Crystal & Symmetry & Case & experimental value & Functional & Remark & Result \\
\hline
CdHgS2 & R3m & +2.4% biaxial strain in the (0001) plane & - & PET-OMAD-S (machine-learned potential) & - & energy relative to the unstrained cell 8.361 meV/atom; mean in-plane stress, positive in tension 2.263 GPa \\
GaAlP2 & R3m & - & - & PBEsol & - & static dielectric constant 11.6 \\
orthorhombic PbCo$_2$CO & #69 & - & - & PBE & - & volume 15.5 Å³/atom \\
hexagonal ordered TiRuAs$_{0.5}$P$_{0.5}$ & #174 & - & - & PBEsol & - & calculated band gap 0.00 eV \\
hexagonal zinc sulphide & - & initially wurtzite & - & PBEsol & - & energy relative to the P63mc (form 1) structure 1.53 meV/atom \\
rhombohedral TiFe$_3$O$_6$ & #146 & - & - & PBE & - & density of states within about 0.2 eV of the Fermi level 0.682 states/eV per atom; spin polarisation near the Fermi level -66.71 %; largest spin moment on one atom 3.680 μB \\
cubic ordered Cd$_{0.25}$Zn$_{0.75}$Se & #215 & +1.6% (001) biaxial strain & Cd0.25Zn0.75Se (alloy, F-43m): band gap = 2.46 eV (film, 15 K, photoluminescence) & HSE06@PBE & - & calculated band gap 1.90 eV \\
tetragonal MoAl$_3$ & #139 & - & - & MACE-MPA-0 (machine-learned potential) & - & shear modulus (Hill average) 81.87 GPa; Young's modulus (Hill average) 208.2 GPa; elastic constant C11 225.9 GPa; elastic constant C12 187.9 GPa; elastic constant C13 55.75 GPa; elastic constant C33 316.7 GPa \\
InGaNAs & R3m & +3.38% shear strain between [0001] and [1-100] & - & PBE+D3 & - & density of states within about 0.2 eV of the Fermi level 0.326 states/eV per atom \\
orthorhombic HfNb$_2$VO$_8$ & #65 & - & - & PBEsol & - & formation energy -2.82 eV/atom \\
trigonal Hf$_4$ZrTa$_5$Si$_6$ & #143 & - & - & PET-OMat-S (machine-learned potential) & - & elastic constant C44 59.45 GPa \\
tetragonal BaPbO$_2$ & #123 & - & - & PBE & doubtful & mean electronic relative permittivity 8.473 \\